PET-OMAD-S+D3(BJ) (machine-learned potential) run on HfZrSe4 (hafnium zirconium selenide) (space group P-3m1), +2% biaxial (0001) strain at constant perpendicular cell length finished: energy relative to the unstrained structure = 7.230 meV atom⁻¹, ⟨σ_∥⟩ (tension positive) = 2.524 GPa
PBE+D3(BJ) run on WSSe (space group P-3m1), +1.2% axial strain in the [1-100] direction finished: lowest zone-centre optic mode frequency (negative when imaginary) = 27.21 cm-1
LDA run on PbCdAsCl (space group P3m1) finished: density of states N(E) averaged over approximately E_F ± 0.2 eV = 0.238 states/eV per atom
LDA run on Ba2ZrS4 (space group I4/mmm), +1% biaxial strain in the (001) plane finished: computed E_g (direct) = 0.478 eV
rSCAN run on BaSr2Ti2SnO9 (space group P3m1) finished: harmonic mean of the directional hole effective masses = 1.167 m_e
r2SCAN run on Rh finished: cell volume per atom = 13.8 Å³ per atom [lab value: volume 13.75 Å³/atom (diffraction)]
SevenNet-l3i5 (machine-learned potential) run on Pb2SnTiO6 (lead tin titanium oxide) (space group P4mm) (remark: without LO-TO splitting) finished: highest-frequency Γ mode without LO–TO splitting = 816 cm-1
PBE+D3(BJ) run on ScNbS4 (scandium niobium sulfide) (space group P-6m2) finished: density = 3.811 g/cm^3, mean distance to the closest neighbouring atom = 2.498 Å, cell length a = 3.520 Å, c lattice constant = 10.81 Å, average of the 3 shortest interatomic distances from the S site = 2.498 Å